[DFT-PBEsol] AgAuO in Cmme, neutral O vacancy, 24-atom cell: average outward movement of the atoms coordinating the defect site = -0.388 Å, maximum host-atom displacement Δr_max = 0.542 Å
[DFT (LDA)] LiNbO3-type ZnSnO3 in R3c: cell volume per atom = 11 A^3/atom
[DFT-PBEsol] B2 FeAl, (110) slab, 8.3 Å film: total magnetic moment per atom = 0.7 μB/atom
[PET-OMat-S+D3(BJ) (machine-learned potential)] zinc-blende HgSe in F-43m: cell volume per atom = 30 A^3/atom; vs experimental value: volume = 28.15 Å³/atom (diffraction)